## rhombohedral ordered PbS0.5Se0.5(11-20) surface (space group R-3m, #166), 4.2 Å thick layer
DFT (LDA) results
calculated band gap: 1.54 eV
measured: bulk PbS0.5Se0.5 (alloy, Fm-3m): band gap = 0.33 eV (300 K)

## monoclinic MgZnGe2Te6 (space group Pm, #6)
hybrid DFT (HSE06) results
remark: doubtful: the step to a band edge, which was taken from another method's bands, may not hold here
calculated band gap: 0.53 eV

## tetragonal GeSi2C2Sn(100) surface (space group I-4m2, #119), 6.9 Å thick layer
WC results
work function: 4.53 eV

## tetragonal Ni3IrGe2Si2 (space group I4mm, #107), neutral silicon-on-germanium antisite defect (Si(Ge)) (6-fold site), relative to the pure elements, supercell of 32 atoms
PET-OMat-S (machine-learned potential) results
formation energy: -0.57 eV